formula & space group & case & method & remark & result & lab value \\
\hline
berlinite AlPO$_{4}$ & P3$_{1}$21 & ε$_{biax}$ = -1% in the (0001) plane & DFT (PBE) & - & length of lattice vector a 5.005 Å; lattice parameter c 11.21 Å; ρ 2.497 g/cm3; ⟨d$_{NN}$⟩ 1.585 Å; distance from phosphorus to the closest atom in its first coordination shell 1.549 Å; largest P–ligand distance in the first coordination shell 1.550 Å & unstrained AlPO4 (berlinite (α-quartz type), P3121): a = 4.942, c = 10.97 Å (298 K, X-ray diffraction); unstrained AlPO4 (berlinite, P3121): density 2.58 g/cm³ \\
LaLuAl$_{2}$O$_{6}$ & R32 & +1% uniaxial deformation along [0001] & DFT (PBEsol) & - & mean ε$_{trans}$ -0.182 % & - \\
In$_{2}$CrO$_{6}$ & P$\bar{3}$1m & +3% uniaxial deformation along [0001] & MACE-MPA-0+D3(BJ) (machine-learned potential) & - & lowest zone-centre optic mode frequency (negative when imaginary) 51.10 cm-1 & - \\
Co$_{4}$C$_{2}$AsCl & P$\bar{6}$m2 & at 8 GPa & DFT (LDA) & - & D(E) averaged from about 0.2 eV below to about 0.2 eV above E$_{F}$ 0.417 states/eV per atom & - \\
ordered Ga$_{0.125}$Al$_{0.875}$P & Pm & +2% uniaxial deformation along [010], cell otherwise fixed & DFT (r2SCAN) & - & electron effective mass 0.32 m₀ & - \\
Ca3Mg2Ni13 & R-3m & - & DFT (PBE) & - & volume 14 Å3/atom & - \\
2H delafossite CuGaO$_{2}$ & - & +1.6% (0001) biaxial strain, out-of-plane dimension fixed & HSE06+D3(BJ) & - & calculated lowest direct bandgap 3.353 eV & unstrained CuGaO2 (Pna21): band gap 1.47 eV (powder, diffuse reflectance absorption edge) \\
Nb$_{3}$MoS$_{8}$ & R3m & - & PBE+D3(BJ) & doubtful & D(E) averaged from about 0.4 eV below to about 0.4 eV above E$_{F}$ 0.567 states/eV per atom & - \\
ZrSnS$_{2}$Se$_{2}$ & - & two-dimensional structure, uniaxial strain of +2% parallel to the shortest primitive vector & LAK & doubtful & ionization potential (IP) 6.5 eV & - \\
Mo3VS8 & Pmm2 & +1% biaxial strain in the (010) plane, other dimensions held & GFN1-xTB (tight binding) & doubtful: it relaxed to a cell whose proportions differ from the given one's by over 8% & D(E) averaged from about 0.4 eV below to about 0.4 eV above E$_{F}$ 0.486 states/eV per atom; total energy per atom referenced to zero strain 1.850 meV atom⁻¹; mean in-plane stress σ$_{∥}$ (positive = tensile) 1.552 GPa & - \\
Na$_{9}$Sn$_{4}$ & Cmcm & sheared by +1.5% between the [010] and [001] axes & r2SCAN+D3(BJ) & - & D(E) averaged from about 0.4 eV below to about 0.4 eV above E$_{F}$ 0.282 states/eV per atom & - \\
ordered Sc$_{0.75}$Ga$_{0.25}$N & C2/m & - & DFT (PBE) & - & hole effective mass (harmonic mean over directions) 0.465 m₀ & - \\
Co5Pd2 & C2/m & - & LDA (VWN) & - & D(E) averaged from about 0.2 eV below to about 0.2 eV above E$_{F}$ 1.069 states/eV per atom; spin polarization near E$_{F}$ -67.84 %; largest on-site spin moment 1.772 Bohr magnetons & - \\
SrCaZrTiO$_{6}$ & P4$_{2}$/m & - & AM05 & doubtful: it includes the strain energy of another functional's geometry & energy relative to the ordered I$\bar{4}$ structure 6.152 meV atom⁻¹ & - \\
CaZn$_{2}$NSb & Pmmm & - & DFT (LDA) & - & D(E) averaged from about 0.2 eV below to about 0.2 eV above E$_{F}$ 0.283 states/eV per atom & - \\
Sr6N2BiSb & Fm-3m & - & HSE06@PBE & - & calculated energy gap 1.2 eV & - \\
hexagonal GaN & - & ε$_{biax}$ = -1% in the (0001) plane & PET-MAD-S 1.6 (machine-learned potential) & - & volume 11 Å3/atom & unstrained GaN (P63mc): volume 11.52 Å³/atom (diffraction) \\
Cr$_{2}$FeCoO$_{6}$ & R3 & - & DFT (PBEsol) & - & largest on-site spin moment 3.410 Bohr magnetons & - \\
MnHg$_{2}$Ga$_{2}$ & Fmmm & in the MnHg$_{2}$Sn$_{2}$ lattice & vdW-DF-C09 & - & magnetic moment 0.3 μB per atom & - \\
Bi4SSe5 & - & sheet & DFT (PBE) & - & calculated energy gap 0.9 eV & - \\
TaSiCSn & Pmm2 & -1.5% uniaxial strain along [001] & DFT (PBE) & - & length of lattice vector a 3.003 Å; cell parameter along the b axis 3.129 Å; lattice parameter c 7.237 Å; ρ 8.298 g/cm3; ⟨d$_{NN}$⟩ 2.135 Å; distance from tantalum to the closest atom in its first coordination shell 2.687 Å & - \\
CoZnO$_{2}$ & R$\bar{3}$m & initial structure: C2/m & DFT (PBEsol) & - & ρ 6.902 g/cm3; ⟨d$_{NN}$⟩ 2.110 Å; length of lattice vector a 2.931 Å; lattice parameter c 15.17 Å; shortest Co nearest-neighbor distance 2.115 Å & - \\
Sc$_{2}$BiFeO$_{6}$ & Cm & - & PBE+U & doubtful & electron effective mass 4.40 m₀ & - \\
Cd$_{6}$S$_{3}$Se$_{2}$Te & Cm & +1% uniaxial deformation along [100] & Stillinger-Weber (force field) & - & total energy per atom referenced to zero strain 0.722 meV atom⁻¹; uniaxial stress (+ tensile, − compressive) 0.845 GPa & - \\
Ca$_{3}$LaTa$_{3}$O$_{12}$ & R3m & - & AM05 & - & formation energy per atom -3.1 eV atom⁻¹ & - \\
SnSi$_{2}$CGe$_{2}$ & P3m1 & - & optB86b-vdW & - & volume 18 Å3/atom & - \\
MgCd$_{3}$Se$_{2}$Te$_{2}$ & P3m1 & - & DFT (LDA) & - & calculated energy gap 0.3 eV & - \\
Pb5Ge7 & C2 & - & PET-OMat-S (machine-learned potential) & doubtful: it relaxed to a cell whose proportions differ from the given one's by over 8% & volume 27 Å3/atom & - \\
HfSnSe$_{4}$ & - & two-dimensional structure, +0.5% in-plane biaxial strain & HSEsol & doubtful: the step to a band edge, which was taken from another method's bands, may not hold here & calculated energy gap 0.0 eV & - \\
Pb$_{2}$ZrTiO$_{6}$ & P4/mmm & - & revTPSS & doubtful & electron effective mass 0.72 m₀ & - \\
TiZrS$_{2}$Se$_{2}$ & P3m1 & - & PET-OMat-S+D3(BJ) (machine-learned potential) & - & C$_{44}$ 16.64 GPa; ν$_{VRH}$ 0.225 & - \\
Ga$_{2}$Al$_{2}$NSb$_{3}$ & P$\bar{4}$m2 & - & MACE-MPA-0 (machine-learned potential) & doubtful: it relaxed to a cell whose proportions differ from the given one's by over 8% & C$_{44}$ 29.45 GPa; ν$_{VRH}$ 0.372; estimated Vickers hardness (empirical correlation) 2.362 GPa; aggregate compressional wave velocity V$_{P}$ 3.965 km s⁻¹; polycrystalline shear wave velocity 1.788 km s⁻¹; Debye temperature Θ$_{D}$ from the average sound velocity 207.3 K & - \\